{"formula": "Sr2Bi2O2S3", "sg": "C2/m", "case": "Sb substituting for S (10-fold site), 1 in 9", "xc": "hybrid DFT (HSE06)", "calculated largest spacing between adjacent energy levels near the Fermi level [eV]": 1.159, "calculated electronic gap between occupied and empty levels [eV]": 0.352, "cell spin magnetic moment [μ_B]": 1, "maximum site-projected spin moment [μ_B]": 0.506}
{"formula": "cubic NaBa₄B₃N₆", "sg": "Im-3m", "case": "substitutional strontium on the barium site, 1 of 16 replaced", "xc": "hybrid DFT (HSE06)", "calculated largest spacing between adjacent energy levels near the Fermi level [eV]": 3.209, "calculated electronic gap between occupied and empty levels [eV]": 3.209}
{"formula": "Ba2V3O9", "sg": "P21", "case": "Br substituting for V (site 2 of 3), 1 in 6", "xc": "hybrid DFT (HSE06)", "calculated largest spacing between adjacent energy levels near the Fermi level [eV]": 3.126, "calculated electronic gap between occupied and empty levels [eV]": 3.126, "cell spin magnetic moment [μ_B]": 2, "maximum site-projected spin moment [μ_B]": 0.821}
{"formula": "Ga5Al2P7", "sg": "Cm", "case": "neutral P-on-Al antisite (site 1 of 2), 42-atom cell", "xc": "hybrid DFT (HSE06)", "calculated largest spacing between adjacent energy levels near the Fermi level [eV]": 1.128, "calculated electronic gap between occupied and empty levels [eV]": 0.682}
{"formula": "monoclinic Ba₂In₂O₅", "sg": "C2/m", "xc": "HISS", "calculated largest spacing between adjacent energy levels near the Fermi level [eV]": 4.086, "calculated electronic gap between occupied and empty levels [eV]": 4.086, "measured": "Ba2In2O5 (Ima2): optical gap 2.94 eV (at an unstated temperature, by diffuse reflectance spectroscopy, on a polycrystal)"}
{"formula": "orthorhombic B₅N₄P", "sg": "Imm2", "case": "neutral boron vacancy (next to 3 N), periodic cell with 70 atoms", "xc": "hybrid DFT (HSE06)", "calculated largest spacing between adjacent energy levels near the Fermi level [eV]": 0.609, "calculated electronic gap between occupied and empty levels [eV]": 0.000}
{"formula": "BaCu2GeS4", "sg": "P3121", "case": "neutral H interstitial, 24-atom cell", "xc": "rev-vdW-DF2", "remark": "doubtful: the moment doesn't fit the electron count, so bands are partly filled on this k-mesh", "calculated largest spacing between adjacent energy levels near the Fermi level [eV]": 1.243, "calculated electronic gap between occupied and empty levels [eV]": 0.000, "measured": "undoped BaCu2GeS4 (P3121): band gap 2.47 eV (powder)"}
{"formula": "CuAl2AsSe2", "sg": "I-4m2", "case": "Br substituting for Se, 1 in 10", "xc": "DFT (LDA)", "calculated largest spacing between adjacent energy levels near the Fermi level [eV]": 0.618, "calculated electronic gap between occupied and empty levels [eV]": 0.000}
{"formula": "trigonal BaTiP₂S₈", "sg": "P-3", "case": "substitutional arsenic on the phosphorus site, 1 of 6 replaced", "xc": "hybrid DFT (HSE06)", "calculated largest spacing between adjacent energy levels near the Fermi level [eV]": 1.485, "calculated electronic gap between occupied and empty levels [eV]": 1.485}
{"formula": "rhombohedral ordered AlP₀.₂Sb₀.₈", "sg": "R3m", "xc": "hybrid DFT (HSE06)", "calculated largest spacing between adjacent energy levels near the Fermi level [eV]": 0.968, "calculated electronic gap between occupied and empty levels [eV]": 0.968}
{"formula": "triclinic Ba₂SrIn₂As₄", "sg": "P-1", "case": "substitutional germanium on the arsenic site (3-fold site), 1 of 16 replaced", "xc": "hybrid DFT (HSE06)", "calculated largest spacing between adjacent energy levels near the Fermi level [eV]": 0.509, "calculated electronic gap between occupied and empty levels [eV]": 0.000}
{"formula": "γ-InSe", "sg": "R3m", "case": "substitutional iron on the selenium site (site 1 of 2), 1 of 14 replaced", "xc": "PBEsol+SOC", "remark": "doubtful: the moment doesn't fit the electron count, so bands are partly filled on this k-mesh", "calculated largest spacing between adjacent energy levels near the Fermi level [eV]": 0.472, "calculated electronic gap between occupied and empty levels [eV]": 0.000, "measured": "undoped InSe (rhombohedral, R3m): band gap 1.32 eV (indirect)"}